At the MACE-MPA-0 (machine-learned potential) level, ordered Si0.5Sn0.5 (P6_3mc) (-1.5% equibiaxial strain in (0001)) shows a lowest zone-center optical phonon frequency (negative if imaginary) of 34.42 cm⁻¹.
According to LDA, MgRbSb (P4/nmm) has a harmonic mean of the directional hole effective masses of 0.453 m_e.
According to PBEsol, In5NP4 (R3m) (-1.5% uniaxial strain along [0001]) has a lowest zone-center optical phonon frequency (negative if imaginary) of 35.70 cm⁻¹.
At the r2SCAN level, Bi2GeO5 (Cmc2_1) shows an average high-frequency dielectric constant of 4.835 and an orientationally averaged refractive index in the long-wavelength limit of 2.199.
According to r2SCAN, GeSi11 (P3m1) has an a-axis lattice constant of 3.844 Å, a unit-cell parameter c of 19.08 Å, a ρ of 2.595 g/cm³ and a mean nearest-neighbor separation of 2.359 Å.
At the HSE06 level, AlCo2Ti2 (Immm) shows a calculated bandgap energy of 0.00 eV.
According to HSE06, TaNa2CsS4 (I-42m) has a calculated bandgap energy of 3.57 eV.
According to r2SCAN, Zr4CN3 (Cmmm) has a density of states within about 0.2 eV of the Fermi energy of 0.277 states/eV per atom, a Hill shear modulus of 167.0 GPa, a polycrystalline Young's modulus (Hill) of 411.2 GPa, a νH of 0.231, a longitudinal sound velocity vl (polycrystalline) of 8.226 km s⁻¹ and an isotropic aggregate VS of 4.866 km s⁻¹.
At the HSE06 level, CdCN2 (R-3m) shows a calculated bandgap energy of 3.65 eV.
At the CHGNet 0.3.0 (machine-learned potential) level, CuNiSb2 (P-3m1) shows a cell volume per atom of 18.5 A^3/atom. Experimentally, it has a volume of 18.26 Å³/atom (diffraction).
At the PBEsol level, NbTi2ZrN4 (R3m) shows a C33 of 480.9 GPa, a C44 of 218.1 GPa, a νH of 0.255, a longitudinal sound velocity vl (polycrystalline) of 8.800 km s⁻¹, an isotropic aggregate VS of 5.050 km s⁻¹ and an elastic Debye temperature θD of 769.6 K.
According to SOGGA, In4AlAsBi4 (R3m) has a ΔEf of 0.10 eV per atom.